PBEsol gives Pb2HfSnO6 (lead hafnium tin oxide) (space group P4/mmm) (on the lattice of Pb2TiSnO6) (remark: doubtful) a mean electron effective mass of 0.26 electron masses.
PBEsol gives Cs2PbSnI6 (cesium lead tin iodide) (space group P4/m) (-3.6% biaxial strain in the (001) plane) a volume of 43.8 Å³ per atom.
PBEsol predicts that CoNi intermetallic (space group P4/nmm) has a lattice constant a of 2.443 Å, a lattice constant c of 13.88 Å, a density of 9.429 g/cm³, a mean distance to the nearest neighbour of 2.442 Å and a shortest distance from Ni to another atom of 2.443 Å.
HSE06@PBE gives Ga2Al2SbAs3 (space group R3m) (+1.5% biaxial strain in the (11-20) plane) a calculated band gap of 0.83 eV.
LDA predicts that SnSi5 (tin silicide) (space group P3m1) (-2.4% biaxial strain in the (0001) plane) has a lowest optical phonon at the zone centre (negative if imaginary) of 67.52 cm⁻¹.
PET-OMat-S (machine-learned potential) gives Ru3Ni (space group P-6m2) a shear modulus (Hill average) of 137.3 GPa, a Young's modulus (Hill average) of 350.8 GPa, an elastic constant C11 of 466.8 GPa, an elastic constant C12 of 162.9 GPa, an elastic constant C13 of 155.0 GPa and an elastic constant C33 of 484.8 GPa.
HSE06 gives YSc2N3 (yttrium scandium nitride) (space group P4/mmm) (+1.5% biaxial strain in the (100) plane) a calculated smallest direct gap of 0.838 eV.
MACE-MPA-0 (machine-learned potential) predicts that ScAsO4 (scandium arsenate) (space group I-4) has a lowest optical phonon at the zone centre (negative if imaginary) of 95.92 cm⁻¹.
PET-OMAD-S (machine-learned potential) predicts that AsAl2BN4 (space group Cm) (at 6 GPa) has a volume of 9.1 Å³ per atom.
PBEsol gives Cr2MnP3 (space group P-3m1) (on the lattice of Cr2MnAs3) (remark: doubtful) a net magnetic moment of 1.22 μB per atom.
PBE0@PBE predicts that scheelite-type NaO4I (space group I41/a) has a calculated smallest direct gap of 4.720 eV.
revPBE predicts that MnMo3P4 (manganese molybdenum phosphide) (space group P-6m2) (at 7.5 GPa) has a net magnetic moment of 0.00 μB per atom.
LDA predicts that omega-phase titanium (+0.8% biaxial strain in the (11-20) plane) (remark: without LO-TO splitting) has a highest zone-center phonon frequency of 221 cm⁻¹.
HSE06 predicts that AlBa2NbO6 (space group P4/mmm) has a calculated smallest direct gap of 2.018 eV.
MACE-MPA-0+D3(BJ) (machine-learned potential) gives AsGa2N3 (space group Imm2) (on the lattice of InGa2N3) (remark: without LO-TO splitting) a highest zone-center phonon frequency of 598 cm⁻¹.
LAK gives tetragonal perovskite barium titanate (remark: doubtful: it includes the strain energy of another functional's geometry) an energy relative to the C2221 structure of 3.23 meV/atom.
r2SCAN predicts that SiGe5N8 (space group Cc) (-0.8% biaxial strain in the (001) plane) (remark: doubtful) has a hole mass (harmonic mean over directions) of 1.567 m_e.
MACE-MPA-0 (machine-learned potential) predicts that Rb2NiF6 (space group Fm-3m) has a volume of 18.3 Å³ per atom. Experiment gives Rb2NiF6 (Fm-3m) a volume of 16.83 Å³/atom (diffraction).
r2SCAN gives Nb2TiVO8 (niobium titanium vanadium oxide) (space group Cm) a net magnetic moment of 0.18 μB per atom.
PET-OMat-S (machine-learned potential) gives Cr3P (chromium phosphide) (space group I-42m) a lowest optical phonon at the zone centre (negative if imaginary) of -64.05 cm⁻¹.
PBE0@PBE gives LiCl (lithium chloride) (space group Pm-3m) a calculated smallest direct gap of 7.160 eV. As measured, LiCl (rock salt, Fm-3m) has a band gap of 9.4 eV (mostly low-temperature values).
rev-vdW-DF2 gives Ta2O5 (tantalum pentoxide) (space group Cmmm) (+0.5% biaxial strain in the (001) plane) (remark: doubtful) a mean electron effective mass of 0.40 electron masses.
SevenNet-l3i5 (machine-learned potential) predicts that MnPtSe2 (manganese platinum selenide) (space group P-3m1) has a highest zone-centre vibration of the computed cell of 178.0 cm⁻¹.
PBEsol predicts that Al2MnAg (space group P4/mmm) (on the lattice of Al2MnCu) has a density of states within about 0.2 eV of the Fermi level of 0.527 states/eV per atom, a mean Fermi velocity of 3.369 10⁵ m/s, a spin polarisation near the Fermi level of -61.47 % and a largest spin moment on one atom of 1.428 μB.
revPBE gives B1 hafnium nitride (remark: doubtful: it includes the strain energy of another functional's geometry) a formation energy of -1.74 eV per atom. In experiments on HfN (Fm-3m), the formation enthalpy is -369.4 kJ/mol (NaCl type).
PBE0@PBE gives InGaO3 (indium gallium oxide) (space group Cm) (+3% uniaxial strain along [001], other dimensions held) a calculated smallest direct gap of 3.322 eV. As measured, unstrained InGaO3 (β-Ga2O3 type, C2/m) has a band gap of 3.3 eV (approximate).
PBEsol predicts that TaW2O8 (tantalum tungsten oxide) (space group Amm2) (+0.8% uniaxial strain along [010]) has a longest distance from O to its first shell of neighbours of 2.105 Å and a mean transverse strain of -0.150 %.
SevenNet-0 (machine-learned potential) predicts that Ti7C2N5 (space group C2/m) (C2/m order with 52% unlike pairs) has a volume of 9.7 Å³ per atom.
AM05 gives zhangpeishanite (BaFCl) (+1% uniaxial strain along [110], other dimensions held) a hole mass (harmonic mean over directions) of 1.596 m_e, an energy relative to the unstrained cell of 0.305 meV/atom and a uniaxial stress, positive in tension of 0.646 GPa.
AM05 gives TiSF2 (space group P4/mmm) (on the lattice of HfSF2) an elastic constant C33 of 160.0 GPa, an elastic constant C44 of 33.39 GPa, a Poisson's ratio (Hill average) of 0.162, a longitudinal speed of sound in a polycrystal of 6.517 km/s, a transverse speed of sound in a polycrystal of 4.139 km/s and an elastic Debye temperature of 495.3 K.
PBE gives ZnCo3C (space group Pm-3m) a volume of 10.3 Å³ per atom.
PBE+D3(BJ) predicts that 3R-MoSSe (space group R3m) has a lattice constant a of 3.216 Å, a lattice constant c of 18.41 Å, a density of 6.253 g/cm³, a mean distance to the nearest neighbour of 2.444 Å, a shortest distance from Mo to its first shell of neighbours of 2.404 Å and a longest distance from Mo to its first shell of neighbours of 2.524 Å.